First-principles data

K2CdO2 in Pbcn; DFT (PBEsol); volume: 19 Å³ per atom; vs observed: volume 19.20 Å³/atom (diffraction)
face-centered cubic palladium; PBEsol+SOC; average DOS within approximately ±0.4 eV of the Fermi level: 1.807 states/eV per atom
Ca2HgBr6 in C2/m, neutral Hg interstitial, 27-atom cell, from the pure elements; rVV10; formation energy: 1.0 eV
SrMgPd2Ga in I-4m2; r2SCAN meta-GGA; volume: 21 Å³ per atom
ZnV2O4 in I41/amd, K substituting for V, 1 in 8; DFT (PBEsol) (remark: not the ground state); c lattice constant: 8.375 angstrom; average of the 6 shortest interatomic distances from the doping site: 2.381 angstrom; relative change in mean atomic volume: 3.500 %
Ca4Mg(110) in P-421c, 14.9 Å thick layer; r2SCAN meta-GGA; electron work function: 2.8 eV
V5Mo4 in I4/mmm, N(i)[0], periodic cell with 27 atoms; HSE06 hybrid DFT; average DOS within approximately ±0.4 eV of the Fermi level: 0.641 states/eV per atom
InAu2Sb in R-3m; HISS; average DOS within approximately ±0.2 eV of the Fermi level: 0.375 states/eV per atom; average vF: 12.72 10⁵ m/s
MgCd4Se2Te3(010) in Cm, 4.5 Å thick layer; PBEsol+D3(BJ); CBM depth below vacuum: 3.2 eV
CaCo2SiP in I4mm, V(Si)[0], periodic cell with 25 atoms; TM; average DOS within approximately ±0.4 eV of the Fermi level: 0.567 states/eV per atom
scheelite-type scandium vanadate, Pt(V), 1 of 4 replaced; HSE06 hybrid DFT; energy of substitution: 9.2 eV
SrIrCoO6 in P312; PET-OMat-S (machine-learned potential); min. optical phonon freq. at Γ (imag. as negative): 112.9 cm^-1